Calculated properties

Crystal	Space group	System	Method	Remark	Result	experimental value
Li2Si2O5	Ccc2	+3% biaxial strain in the (001) plane	PW91	doubtful	hole effective mass m_h* harmonically averaged over directions 4.020 m_0	-
Ti3PtSi4	Pm	-	LDA (VWN)	-	near-Fermi-level density of states (DOS, window half-width ≈ 0.2 eV) 0.642 states/eV per atom	-
MgZnTe2	Pm	-	DFT (PBE)	-	crystal density 4.500 g/cm³; mean nearest-neighbour distance 2.718 Å	-
rhombohedral Cd1 Hg1 S2	No. 160	+1.2% biaxial strain in the (0001) plane	PET-OMAD-S (machine-learned potential)	-	V/N 25 Å3/atom	-
monoclinic Al2 Cu1 Ti3	No. 10	+4.5% shear strain between [001] and [010]	DFT (PBEsol)	-	mean nearest-neighbour distance 2.700 Å; shortest center-to-vertex distance in the Cu coordination polyhedron 2.672 Å; longest Cu bond length in the first coordination shell 2.863 Å	-
AlB3N2P2	Cm	-	GFN1-xTB (tight binding)	-	CBM effective mass 0.32 m_0	-
zinc-blende InP	F-43m	+1.2% biaxial strain in the (001) plane	DFT (PBEsol)	without LO-TO splitting	highest Γ-point phonon frequency 293 cm-1	unstrained InP (zinc blende, F-43m): highest zone-centre phonon = 302 cm⁻¹ (confocal micro-Raman)
hexagonal Mo1 S1 Se1	No. 187	-1.6% uniaxial strain along [1-100]	GFN1-xTB (tight binding)	doubtful: it relaxed to a cell whose proportions differ from the given one's by over 8%	strain energy E_s 1.998 meV/atom; stress along the uniaxial loading direction (positive for tension) -2.147 GPa	-
Ta4NbN5	P-6m2	-	rSCAN	-	V/N 11 Å3/atom	-
tetragonal K1 N2 Na1 Pb1	No. 115	+1.5% uniaxial strain along [110]	CHGNet 0.3.0 (machine-learned potential)	-	strain energy E_s 1.346 meV/atom; stress along the uniaxial loading direction (positive for tension) 1.283 GPa	-
rhombohedral Li1 Nb1 O3	No. 167	at 16 GPa	DFT (PBEsol)	-	lattice parameter along the a axis 5.046 Å; unit cell dimension c 13.22 Å; crystal density 5.054 g/cm³; mean nearest-neighbour distance 1.870 Å	Li1 Nb1 O3 (R-3c) at ambient pressure: a = 5.138, c = 13.499 Å (diffraction); Li1 Nb1 O3 (R3c) at ambient pressure: density = 4.7 g/cm³ (single crystal, Li-deficient)
macedonite (PbTiO3)	-	-1% biaxial strain in the (110) plane	PET-OMat-S (machine-learned potential)	doubtful: it relaxed to a cell whose proportions differ from the given one's by over 8%	V/N 14 Å3/atom	unstrained PbTiO3 (P4mm): volume = 12.63 Å³/atom (diffraction)
tetragonal Hf4 O16 Si2 Ti1 Zr1	No. 115	-	DFT (LDA)	-	crystal density 7.070 g/cm³; mean nearest-neighbour distance 1.798 Å; lattice parameter along the a axis 6.617 Å; unit cell dimension c 6.249 Å; mean Zr-site bond distance (CN = 4) 1.914 Å	-
monoclinic I2 O5	No. 14	+1.5% biaxial strain in the (010) plane	MACE-MPA-0 (machine-learned potential)	-	strain energy E_s 1.071 meV/atom; ⟨σ_∥⟩ (tension positive) 0.653 GPa	-
tetragonal Ba3 O9 Sn2 Zr1	No. 123	-	SevenNet-l3i5 (machine-learned potential)	-	V/N 15 Å3/atom	-
hexagonal N1 Ti1	No. 194	-	DFT (LDA)	-	V/N 9 Å3/atom	N1 Ti1 (Fm-3m): volume = 9.51 Å³/atom (diffraction)